At the hybrid DFT (HSE06) level, Ca2MoO4 (Pbca) (remark: without LO-TO splitting) shows a top zone-centre optical mode of 746 cm⁻¹.

According to r2SCAN's bands fitted to HSE06's (with spin-orbit coupling), Ag2GaBO4 (I-4) has an electronic band gap used (HSE06 hybrid functional, spin-orbit effects included) of 2.03 eV.

According to Meep, on r2SCAN, Sc3Mg2Zr (P4/mmm) has a contrast for dense lines and spaces on the mask of 92.7 % and a mask-induced best-focus difference between two pitches of 14.5 nm.

At the strained cells' levels (r2SCAN, without spin-orbit coupling) level, Cu2ZnSiTeS3 (Cm) shows a deformation potential E_def of the valence band of 1.9 eV.

At the DFT (r2SCAN) level, Hf7N8(11-1) (P-1) shows an E_surf of 1.82 J m⁻².

According to DFT (r2SCAN), the (041) surface of Mg5Ga6 (Cmmm) has an E_surf of 0.68 J m⁻².

According to DFT (r2SCAN), Mn4RuGe (Cmmm) has an average volume per atom of 14.2 Å^3/atom.

According to r2SCAN+U, mullite-type Bi2Fe2Al2O9 has a Λ50 (r2SCAN+U phonon BTE, 300 K) of 96.7 nm and a r2SCAN+U BTE 4ph share of heat-carrying phonon scattering at T = 300 K of 7.2 %.

At the r2SCAN+rVV10 level, CuHg2AlSe4(110) (I-4) (remark: perhaps lowered by a distortion) shows an E_surf of 0.58 J m⁻².

According to r2SCAN+rVV10, GaTe(0001) (R3m) has an E_surf of 0.12 J m⁻².

At the DFT (r2SCAN) level, V5Te8(20-1) (C2/m) shows an E_surf of 0.45 J m⁻².

At the the bands' velocities (r2SCAN, with PBEsol's spin-orbit correction) level, W2CoB2 (Immm) shows an ωp (r2SCAN + SOC correction, if any) of 4.17 eV.

According to r2SCAN+rVV10, La3Sn (Pm-3m) has a ρ_calc of 7.07 g/cm3, a ΔE vs. competing phases of -11 meV atom⁻¹, a crystal binding energy relative to isolated atoms of 4.62 eV per atom and a DOS at EF of 1.26 per eV per atom.

According to an independent-particle absorption spectrum (r2SCAN, shifted to G0W0's gap), Sc2S3 (Fddd) (gap: G0W0, wavelength: 589, thickness: 500) has a calculated absorption onset relative to the band gap of 0.75 eV, a refractive index at 589 nm of 2.69 and a birefringence Δn at 589 nm of 0.010.

At the DFT (r2SCAN) level, the (015) surface of Sr2PtGa (Amm2) shows an E_surf of 0.60 J m⁻².

At the r2SCAN+rVV10 level, LiIn3Sb2Te2 (P-4m2) shows a net magnetization of 0.00 μB/atom.

At the DFT (r2SCAN) level, HfZnAl (Imma) (remark: the magnetic order is undecided) shows a maximum atomic magnetic moment μ_max of 0.21 Bohr magnetons, a Js of 0.00 T, a Fermi-level spin polarization magnitude of 0.00 % and a FM stabilisation energy against the most favourable competing order of -3 meV per magnetic atom.

According to DFT (r2SCAN), NaSrAs (P-62m) has a ρ_calc of 3.80 g/cm3, a ΔE vs. competing phases of -74 meV atom⁻¹ and a crystal binding energy relative to isolated atoms of 2.98 eV per atom.

As measured, CaSnO3 (R-3) has a band gap of 4.4 eV (powder, optical absorption). At the hybrid DFT (HSE06) level, CaSnO3 (R-3) shows a calculated VBM–CBM gap of 4.64 eV.

According to DFT (r2SCAN), ScPtGa (Pnma) has an average volume per atom of 17.3 Å^3/atom.

At the DFT (r2SCAN) level, rock-salt MgO shows a maximum directional lattice thermal conductivity at 300 K from the Boltzmann transport equation with r2SCAN of 58.11 W m-1 K-1.

According to r2SCAN, with independent particles, V3Co20B6 (Fm-3m) has a thin-film extinction coefficient (k) at λ = 365 nm of 3.38 and a thin-film refractive index (n) at λ = 365 nm of 2.50.

According to AMSET (on r2SCAN's bands), GeAsSe (Pnna) (wavelength: 355, thickness: 2000, diameter: 50, bias: 3, gap: HSE06, bands: semilocal) has an electron drift mobility in the photodiode of 73.8 cm²/(V s) and a hole mobility in the photodiode of 9.5 cm²/(V s).

According to DFT (r2SCAN), TaMo3 (Fm-3m) has a net magnetization of 0.00 μB/atom.